Calculated properties

CoNi4Ru2Al4 (P3m1) | AM05 | calculated E_gap 0.00 eV
Ca₃GeO (No. 74), [010] axis strained uniaxially by +2.25% | HSE06 | calculated E_gap 0.51 eV; vs measured: unstrained Ca3GeO (Imma): band gap 0.8 eV (powder, diffuse reflectance)